First-principles data

Compound; Symmetry; System; Method; Remark; Result; experiment
BePb4SSe4; I4mm; at 4.5 GPa; rev-vdW-DF2; -; "lattice constant a 4.142 Å; lattice constant c 28.50 Å; density 8.053 g/cm³; mean distance to the nearest neighbour 2.619 Å; shortest distance from Se to its first shell of neighbours 2.222 Å; longest distance from Se to its first shell of neighbours 2.942 Å"; -
rhombohedral KAsF6; R-3, #148; -; GGA-PBE; doubtful; "lattice constant a 5.683 Å; lattice constant c 15.53 Å"; -
orthorhombic Fe3Co2Ni; Cmmm, #65; under uniaxial strain of -1% in the [010] direction; GGA-PBE; -; "lattice constant a 3.874 Å; lattice constant b 11.58 Å; lattice constant c 3.062 Å; density 8.318 g/cm³; mean distance to the nearest neighbour 2.456 Å; shortest distance from Co to its first shell of neighbours 2.442 Å"; -
SrMg2N2; P4mm; -; GGA-PBEsol; -; "lattice constant a 3.775 Å; lattice constant c 5.686 Å; density 3.366 g/cm³; mean distance to the nearest neighbour 2.151 Å; shortest distance from N to its first shell of neighbours 2.039 Å; longest distance from N to its first shell of neighbours 2.223 Å"; -
monoclinic Ti2PdNiSi4; Pm, #6; -; GGA-PBEsol; -; "lattice constant a 5.115 Å; lattice constant b 3.693 Å; lattice constant c 5.983 Å; density 5.485 g/cm³; mean distance to the nearest neighbour 2.396 Å; β of the conventional cell 91.50 °"; -
monoclinic Co2Pt2PdNi; C2/m, #12; pressurized to 6 GPa; GGA-PBE; -; "lattice constant a 8.202 Å; lattice constant b 3.782 Å; lattice constant c 5.251 Å; density 14.31 g/cm³; mean distance to the nearest neighbour 2.608 Å; shortest distance from Ni to its first shell of neighbours 2.625 Å"; -
NiVTe4; P21/m; -2.4% uniaxial strain along [010]; GGA-PBEsol; -; "lattice constant a 6.187 Å; lattice constant b 3.497 Å; lattice constant c 13.15 Å; density 7.265 g/cm³; mean distance to the nearest neighbour 2.566 Å; shortest distance from Te to its first shell of neighbours 2.538 Å"; -
orthorhombic Ta2VC3; Immm, #71; -; GGA-PBEsol; -; "lattice constant a 3.083 Å; lattice constant b 4.366 Å; lattice constant c 9.232 Å; density 12.00 g/cm³; mean distance to the nearest neighbour 2.158 Å; shortest distance from C to its first shell of neighbours 2.148 Å"; -
monoclinic ordered Ga0.2Al0.8P; Cm, #8; (001) in-plane biaxial strain of +1%; GGA-PBEsol; -; "lattice constant a 12.94 Å; lattice constant b 3.903 Å; lattice constant c 9.455 Å; density 2.676 g/cm³; mean distance to the nearest neighbour 2.371 Å; shortest distance from Al to its first shell of neighbours 2.371 Å"; -
orthorhombic Hf2CoNi2Si4; Imm2, #44; pressurized to 3 GPa; GGA-PBE; -; "lattice constant a 3.865 Å; lattice constant b 6.474 Å; lattice constant c 10.93 Å; density 7.837 g/cm³; mean distance to the nearest neighbour 2.394 Å; shortest distance from Ni to its first shell of neighbours 2.348 Å"; -
trigonal LaYO3; P-3m1, #164; (0001) in-plane biaxial strain of +1.6%; LDA; -; "lattice constant a 3.812 Å; lattice constant c 11.43 Å; density 6.370 g/cm³; mean distance to the nearest neighbour 2.316 Å; shortest distance from La to its first shell of neighbours 2.305 Å; longest distance from La to its first shell of neighbours 2.642 Å"; -
rhombohedral Hf2ZrNb2N5; R-3m, #166; (0001) in-plane biaxial strain of +1%; GGA-PBE; -; "lattice constant a 3.207 Å; lattice constant c 38.79 Å; density 10.15 g/cm³; mean distance to the nearest neighbour 2.249 Å; shortest distance from N to its first shell of neighbours 2.236 Å; longest distance from N to its first shell of neighbours 2.320 Å"; -
InGaPAs; P3m1; -; GGA-PBEsol; -; "lattice constant a 4.056 Å; lattice constant c 6.743 Å; density 5.021 g/cm³; mean distance to the nearest neighbour 2.472 Å; shortest distance from As to its first shell of neighbours 2.450 Å; longest distance from As to its first shell of neighbours 2.563 Å"; -
half-Heusler LuNiSb; F-43m; -; GGA-PBEsol; -; "lattice constant a 6.176 Å; density 10.02 g/cm³; mean distance to the nearest neighbour 2.674 Å"; a = 6.226 Å (295 K, powder X-ray diffraction)
trigonal Ge2SbGaTe5; P3m1, #156; (0001) in-plane biaxial strain of +0.75%; rev-vdW-DF2; -; "lattice constant a 4.223 Å; lattice constant c 16.64 Å; density 6.298 g/cm³; mean distance to the nearest neighbour 2.935 Å; shortest distance from Sb to its first shell of neighbours 3.008 Å; longest distance from Sb to its first shell of neighbours 3.193 Å"; -
monoclinic GaAlO3; Cm, #8; (100) in-plane biaxial strain of +0.75%; GGA-PBEsol; -; "lattice constant a 11.98 Å; lattice constant b 3.005 Å; lattice constant c 5.765 Å; density 4.776 g/cm³; mean distance to the nearest neighbour 1.831 Å; shortest distance from O to its first shell of neighbours 1.782 Å"; -
monoclinic Pb3Hg2Te5; C2/m, #12; (100) in-plane biaxial strain of +1.2%; GGA-PBEsol; -; "lattice constant a 14.40 Å; lattice constant b 4.509 Å; lattice constant c 10.94 Å; density 8.916 g/cm³; mean distance to the nearest neighbour 3.097 Å; shortest distance from Pb to its first shell of neighbours 3.162 Å"; -
rhombohedral InGaPSb; R3m, #160; -; GGA-PBE; -; "lattice constant a 4.286 Å; lattice constant c 21.43 Å; density 4.929 g/cm³; mean distance to the nearest neighbour 2.594 Å; shortest distance from Ga to its first shell of neighbours 2.558 Å; longest distance from Ga to its first shell of neighbours 2.693 Å"; -
orthorhombic K2MnPI; Ima2, #46; ISPIN = 1; GGA-PBE; -; "lattice constant a 6.060 Å; lattice constant b 7.180 Å; lattice constant c 13.96 Å; density 3.183 g/cm³; mean distance to the nearest neighbour 2.727 Å"; -
orthorhombic Li2CoNiO4; Imma, #74; -; PBE+U; -; "lattice constant a 5.694 Å; lattice constant b 5.746 Å; lattice constant c 8.230 Å"; -
hexagonal ordered Sn1.5Si1.5P4; P-6, #174; pressurized to 2 GPa; GGA-PBEsol; -; "lattice constant a 10.03 Å; lattice constant c 3.821 Å; density 3.433 g/cm³; mean distance to the nearest neighbour 2.318 Å; shortest distance from Si to its first shell of neighbours 2.224 Å; longest distance from Si to its first shell of neighbours 2.288 Å"; -
orthorhombic SmFeAl; Amm2, #38; -; GGA-PBE; -; "lattice constant a 8.705 Å; lattice constant b 5.463 Å; lattice constant c 9.519 Å"; -
orthorhombic CdHg2Zn2Te5; Imm2, #44; under uniaxial strain of +2.25% in the [100] direction; GGA-PBEsol; -; "lattice constant a 4.570 Å; lattice constant b 4.474 Å; lattice constant c 31.24 Å; density 6.667 g/cm³; mean distance to the nearest neighbour 2.730 Å; shortest distance from Zn to its first shell of neighbours 2.655 Å"; -
monoclinic CuSbCl4; C2/m, #12; -; PBE+D3(BJ); -; "lattice constant a 11.96 Å; lattice constant b 3.755 Å; lattice constant c 6.646 Å; density 3.659 g/cm³; mean distance to the nearest neighbour 2.583 Å; β of the conventional cell 96.09 °"; -
tetragonal ordered Zn0.5Cd0.5Te; P-4m2, #115; -; GGA-PBEsol; -; "lattice constant a 4.428 Å; lattice constant c 6.319 Å; density 5.804 g/cm³; mean distance to the nearest neighbour 2.685 Å; shortest distance from Cd to another atom 2.796 Å"; -
orthorhombic ZnB2CSi; Pmn2_1, #31; pressurized to 3 GPa; GGA-PBEsol; -; "lattice constant a 2.855 Å; lattice constant b 10.49 Å; lattice constant c 3.899 Å; density 3.614 g/cm³; mean distance to the nearest neighbour 1.835 Å; shortest distance from B to its first shell of neighbours 1.583 Å"; -
rhombohedral ordered MnSe0.5Te0.5; R-3m, #166; -; GGA-PBEsol; -; "lattice constant a 3.860 Å; lattice constant c 18.96 Å; density 6.445 g/cm³; mean distance to the nearest neighbour 2.684 Å; shortest distance from Se to its first shell of neighbours 2.633 Å; longest distance from Se to its first shell of neighbours 2.633 Å"; -
cubic Sr3NBi; Pm-3m, #221; -; GGA-PBEsol; -; "lattice constant a 5.180 Å; density 5.803 g/cm³; mean distance to the nearest neighbour 2.805 Å"; a = 5.207 Å (cubic antiperovskite)
CdSn3S4; R-3m; -1.5% uniaxial strain along [0001]; GGA-PBE; -; "lattice constant a 4.108 Å; lattice constant c 39.16 Å; density 5.193 g/cm³; mean distance to the nearest neighbour 2.864 Å; shortest distance from Cd to its first shell of neighbours 2.794 Å; longest distance from Cd to its first shell of neighbours 2.794 Å"; -
rhombohedral BiSbTe3; R3m, #160; (0001) in-plane biaxial strain of -0.75%; PBE+D3(BJ); -; "lattice constant a 4.298 Å; lattice constant c 30.31 Å; density 7.331 g/cm³; mean distance to the nearest neighbour 3.056 Å; shortest distance from Bi to its first shell of neighbours 3.057 Å; longest distance from Bi to its first shell of neighbours 3.228 Å"; -
trigonal WMoS2Te2; P3m1, #156; -; PBE+D3(BJ); -; "lattice constant a 3.319 Å; lattice constant c 12.80 Å; density 8.146 g/cm³; mean distance to the nearest neighbour 2.519 Å; shortest distance from Te to its first shell of neighbours 2.713 Å; longest distance from Te to its first shell of neighbours 2.719 Å"; -
Li2La2Si2Ge; Cmc21; -; GGA-PBEsol; -; "lattice constant a 4.475 Å; lattice constant b 18.70 Å; lattice constant c 6.882 Å; density 4.850 g/cm³; mean distance to the nearest neighbour 2.706 Å"; -